DFT results

## cubic Laves phase CaIr₂
r2SCAN results
incompressibility: 180 GPa

## α-MnAs (space group P6₃/mmc)
r2SCAN results
incompressibility: 69 GPa
experimental value: bulk modulus = 28.8 GPa (single crystal, Reuss value from compliances measured by Dörfler and Bärner)

## HgZn₆BeTe₈ (space group P4̄2m)
r2SCAN+rVV10 results
incompressibility: 52 GPa

## Co₂TeO₆ (space group P321)
r2SCAN+U results
incompressibility: 185 GPa

## La₂SnO₂ (space group I4/mmm)
r2SCAN results
incompressibility: 57 GPa

## ZnIr₂S₄ (space group C2/m)
r2SCAN results
incompressibility: 100 GPa

## Ta₃Se (space group P4/nmm)
r2SCAN+rVV10 results
incompressibility: 95 GPa

## Mg₄CoV₃P₁₆O₄₈ (space group P1̄)
r2SCAN+U results
incompressibility: 68 GPa

## Ba₂AgO₃ (space group Immm)
r2SCAN+rVV10 results
incompressibility: 90 GPa

## NbRuAs (space group Pnma)
r2SCAN results
incompressibility: 237 GPa

## Bi₂PdO₄ (space group P4/ncc)
r2SCAN results
incompressibility: 55 GPa

## W₉PoO₃₀ (space group P1̄)
r2SCAN+U results
incompressibility: 53 GPa

## Sr₂Zn₂SnSi (space group Pmmn)
r2SCAN results
incompressibility: 48 GPa

## K₇Cu₆Au₂₂ (space group C2/m)
r2SCAN results
incompressibility: 57 GPa

## Mn₂CrSbO₆ (space group R32)
r2SCAN+U results
incompressibility: 173 GPa

## VNi₁₂CuZn₂ (space group I4/mmm)
r2SCAN results
incompressibility: 206 GPa